Within Stillinger-Weber (force field), CdZnTe2 [P3m1] is found to have a volume of 31.0 Å³/atom. Pt7Li [Fm-3m] was studied in DFT-PBE, where its volume equals 15.1 Å³/atom. As measured, it has a volume of 14.41 Å³/atom (diffraction). Cs₂F₆InNa [Fm-3m] was studied in PET-OMAD-S (machine-learned potential), where its volume equals 17.5 Å³/atom. As measured, Cs2F6InNa (Fm-3m) has a volume of 17.65 Å³/atom (diffraction). Within PBE+D3(BJ), AlGaO₃ [R3m] ((0001) biaxial strain, ε = +0.5%) is found to have a volume of 10.4 Å³/atom.